First-principles data

β-tin, +1% equibiaxial strain in (001) by r2SCAN -> V/N 27.9 Å³/atom; vs expt.: unstrained Sn (I41/amd): volume = 27.06 Å³/atom (298 K, diffraction)
cubic Sr2Si [Fm-3m] by RPBE -> V/N 38.5 Å³/atom; vs expt.: Sr2Si (Pnma): volume = 33.35 Å³/atom (diffraction)
tetragonal calcium disilicide by PBE -> V/N 20.7 Å³/atom; vs expt.: CaSi2 (P-3m1): volume = 22.25 Å³/atom (diffraction)
B2 RuTi [Pm-3m] by r2SCAN -> V/N 14.4 Å³/atom; vs expt.: volume = 14.47 Å³/atom (diffraction)
NaH [Fm-3m] by PBEsol -> V/N 13.7 Å³/atom; vs expt.: volume = 14.53 Å³/atom (diffraction)
zinc-blende aluminum arsenide, +2% equibiaxial strain in (111) by GFN1-xTB (tight binding) -> V/N 22.3 Å³/atom; vs expt.: unstrained AlAs (F-43m): volume = 22.67 Å³/atom (diffraction)
rock-salt boron phosphide by GFN1-xTB (tight binding) -> V/N 10.6 Å³/atom; vs expt.: BP (F-43m): volume = 11.77 Å³/atom (diffraction)
PdAuSnSb [P3m1] by PBEsol -> V/N 21.3 Å³/atom
molybdenum [Im-3m] by spline MEAM (force field) -> V/N 15.9 Å³/atom; vs expt.: volume = 15.57 Å³/atom (diffraction)
A15 triniobium tin [Pm-3n], +0.5% equibiaxial strain in (001) by PBEsol -> V/N 18.2 Å³/atom; vs expt.: unstrained Nb3Sn (Pm-3n): volume = 18.42 Å³/atom (diffraction)
RbO3Cl [R3m] by PBEsol -> V/N 17.3 Å³/atom; vs expt.: volume = 17.51 Å³/atom (diffraction)
Ag3Sn [P-3m1] by optB86b-vdW -> V/N 19.4 Å³/atom; vs expt.: Ag3Sn (Pmmn): volume = 18.49 Å³/atom (diffraction)